First-principles data

PBEsol predicts that Se substituting for P in a sheet of Zn2PBr (25% Se) (remark: doubtful) has a work function Φ of 2.87 eV.

PBE predicts that an orthorhombic Al$_2$CoCu(010) slab (Pmn2$_1$) (film 9.4 angstroms in thickness) has a work function Φ of 4.30 eV.

PBEsol predicts that a tetragonal Al$_5$CoNi$_4$(110) slab (P4/mmm) (film 6.0 angstroms in thickness) has a work function Φ of 4.83 eV.

PBE gives lead substituting for antimony (site 3 of 4) in a sheet of S$_3$Sb$_4$SeTe$_2$ (substitution level 1/16) (remark: doubtful) a work function Φ of 5.24 eV.

WC gives an orthorhombic HfSiTa(110) slab (Fmmm) (film 4.5 angstroms in thickness) a work function Φ of 3.83 eV.

PBEsol predicts that a cubic GeLi$_2$Zn(110) slab (F-43m) (film 8.6 angstroms in thickness) has a work function Φ of 3.37 eV.

PBEsol gives a CY$_2$ electride(11-20) slab (film 8.9 angstroms in thickness) a work function Φ of 2.76 eV. Experimentally, CY2 (R-3m) has a work function of 2.9 eV (polycrystal, photoelectron spectroscopy).

WC predicts that a (100)-oriented slab of GeRh (thickness of about 9 Å, with substitution of the outermost Ge by Si) has a work function Φ of 4.92 eV.